DFT results

We ran HSE06+D3 on alpha-N [Pa-3] (at 3 GPa) (remark: without LO-TO splitting) and found that its highest optical phonon frequency at Γ is 2572 cm-1. Experimentally, N2 (Pa-3) at ambient pressure has a highest zone-centre phonon of 2328 cm⁻¹ (Raman).
When SnGeSi [C2/m] is calculated with HSE06 (remark: without LO-TO splitting), the highest optical phonon frequency at Γ is 436 cm-1.
We ran HSE06 on AgZrSe2 [P-3m1] (remark: without LO-TO splitting) and found that its highest optical phonon frequency at Γ is 241 cm-1.
When Hf$_{2}$NSc [P6$_{3}$/mmc] (at the lattice parameters of Hf$_{2}$InN) is calculated with PBEsol (remark: without LO-TO splitting), the highest optical phonon frequency at Γ is 508 cm-1.
We ran EAM (force field) on Co$_{2}$CuTi$_{3}$ [P4/mmm] (remark: without LO-TO splitting) and found that its highest optical phonon frequency at Γ is 269 cm-1.
We ran PET-OMat-S (machine-learned potential) on BaAu2InS4 [I222] (remark: without LO-TO splitting) and found that its highest optical phonon frequency at Γ is 309 cm-1.
We ran HSE06 on MoPt$_{4}$W [P4/mmm] (+0.8% strain applied along the [001] axis) (remark: without LO-TO splitting) and found that its highest optical phonon frequency at Γ is 242 cm-1.
When Hf$_{4}$PdPt [P4/mmm] (-2.4% strain applied along the [001] axis) is calculated with r2SCAN (remark: without LO-TO splitting), the highest optical phonon frequency at Γ is 181 cm-1.
When PbMg2SeTe2 [Cm] is calculated with r2SCAN (remark: without LO-TO splitting), the highest optical phonon frequency at Γ is 292 cm-1.
We ran PET-MAD-S 1.6 (machine-learned potential) on Ca$_{2}$F$_{6}$Hg [Immm] (remark: without LO-TO splitting) and found that its highest optical phonon frequency at Γ is 373 cm-1.
When B$_{4}$LuY$_{3}$ [Cm] is calculated with HSE06 (remark: without LO-TO splitting), the highest optical phonon frequency at Γ is 916 cm-1.
We ran r²SCAN+D3(BJ) on H$_{3}$I$_{3}$S$_{3}$TiZr$_{2}$ [Cm] (at the lattice parameters of Zr$_{2}$TiS$_{3}$H$_{3}$Br$_{3}$) (remark: without LO-TO splitting) and found that its highest optical phonon frequency at Γ is 1306 cm-1.
When Ni$_{2}$W [Immm] is calculated with LDA (remark: without LO-TO splitting), the highest optical phonon frequency at Γ is 275 cm-1.
We ran PET-OMat-S (machine-learned potential) on AlN$_{3}$Sc$_{2}$ [Cmcm] (remark: without LO-TO splitting) and found that its highest optical phonon frequency at Γ is 646 cm-1.
We ran HSE06 on CuNb$_{2}$Sb$_{3}$ [P$\bar{4}$m2] (+0.75% strain applied along the [001] axis) (remark: without LO-TO splitting) and found that its highest optical phonon frequency at Γ is 226 cm-1.
When CrB-type SiZr (+2.4% [010] uniaxial strain, lateral dimensions fixed) is calculated with HSE06 (remark: without LO-TO splitting), the highest optical phonon frequency at Γ is 392 cm-1.
When Ge$_{2}$S$_{6}$Sn [C2/c] is calculated with MACE-MPA-0+D3(BJ) (machine-learned potential) (remark: without LO-TO splitting), the highest optical phonon frequency at Γ is 381 cm-1.
When InLa$_{6}$Sn$_{3}$ [Pmm2] is calculated with r2SCAN (remark: doubtful: it relaxed to a cell whose proportions differ from the given one's by over 8%; without LO-TO splitting), the highest optical phonon frequency at Γ is 153 cm-1.
When KLiPdCl6 [P312] (-1.6% biaxial strain in the (11-20) plane) is calculated with r2SCAN (remark: without LO-TO splitting), the highest optical phonon frequency at Γ is 348 cm-1.
We ran SOGGA on SnAgGe [F-43m] (remark: without LO-TO splitting) and found that its highest optical phonon frequency at Γ is 142 cm-1.
When GeIn2S2Te2 [R3m] (on the lattice of SnIn2S2Te2) is calculated with rVV10 (remark: without LO-TO splitting), the highest optical phonon frequency at Γ is 204 cm-1.
When AgInSn [R$\bar{3}$m] is calculated with PBEsol (remark: without LO-TO splitting), the highest optical phonon frequency at Γ is 145 cm-1.
We ran r2SCAN on Ag$_{2}$AsGe$_{4}$Sb$_{5}$ [Cm] (remark: without LO-TO splitting) and found that its highest optical phonon frequency at Γ is 248 cm-1.
We ran HSE06 on PdPt$_{6}$Ti [P4/mmm] (remark: without LO-TO splitting) and found that its highest optical phonon frequency at Γ is 203 cm-1.